With rVV10, we obtain for As on the S site (site 2 of 2) in BS3Tl3 in No. 11 (site fraction 1/12) a length of lattice vector a of 6.276 Å, a b of 9.720 Å, a c lattice constant of 6.453 Å, a mean distance between the dopant and the closest atom of 2.059 Å and a change in average atomic volume of 3.166 %.

With r2SCAN+rVV10, we obtain for a Mn5NbV4(101) slab in No. 123 (8.5 Å thick) a work function of 4.04 eV.

With DFT-PBEsol, we obtain for an Al2SrTe4(100) slab in No. 97 (8.2 Å thick) an ionization energy of 5.61 eV.

Calculations on Pd4Si3Sr2Zn in No. 115 with DFT-PBEsol yield an average DOS within approximately ±0.4 eV of the Fermi level of 0.506 states/eV per atom.

Calculations on a PPtS(001) slab in No. 198 (11.6 Å thick) with sX-LDA (remark: doubtful: this k-mesh is coarse for a metal) yield an ionization energy of 5.74 eV.

With PET-MAD-S 1.6 (machine-learned potential), we obtain for Al2AsBP2 in No. 156 a K0 of 93 GPa.

With DFT (LDA), we obtain for CaSr4Zn in No. 123 an average DOS within approximately ±0.4 eV of the Fermi level of 1.035 states/eV per atom.

Calculations on BeSe2TeZn2 in No. 156 with HSE12s yield a computed energy gap of 2.45 eV.

With DFT-PBEsol, we obtain for Pb on the Ag site (site 2 of 2) in Ag2MgSe4Sn in No. 82 (site fraction 1/8) a substitution energy of 0.39 eV.

Calculations on a neutral Rh-on-Li antisite in layered LiO2Rh (28-atom supercell) with DFT-r2SCAN yield a total magnetic moment per cell of 2 Bohr magnetons and a maximum atom-resolved spin moment of 1.276 Bohr magnetons.

With DFT-HSE06, we obtain for Li on the Ag site (next to 3 Ag, 12 Au and 1 Sr) in Ag3Au8Sr in No. 8 (site fraction 1/9) an average DOS within approximately ±0.4 eV of the Fermi level of 0.212 states/eV per atom.

With DFT-PBEsol, we obtain for silver gallium ditelluride in No. 14 a mean atomic volume of 28.8 Å^3/atom. Measurements on AgGaTe2 (I-42d) find a volume of 29.51 Å³/atom (diffraction).

Calculations on a neutral native Sr interstitial in strontium metatantalate in No. 123 (36-atom supercell) with DFT (LDA) yield a total magnetic moment per cell of 0.000 Bohr magnetons and a maximum atom-resolved spin moment of 0.000 Bohr magnetons.

With DFT-HSE06, we obtain for Pt substituting for Fe in ScFe4P2 in P42/mnm (1 in 16) (remark: doubtful: it includes the strain energy of another functional's geometry) a substitution energy of -0.64 eV.

With v2-sregTM, we obtain for neutral interstitial H in ordered CaGa0.5Al0.5 in No. 63 (32-atom supercell) an average DOS within approximately ±0.4 eV of the Fermi level of 0.571 states/eV per atom.

Calculations on Cl on the Br site in a sheet of Br2S2Zr (dopant: Cl, 6.25%) with DFT-HSE06 yield a computed maximum gap around the Fermi energy of 2.515 eV and a computed HOMO-LUMO energy gap ΔEHL of 2.515 eV.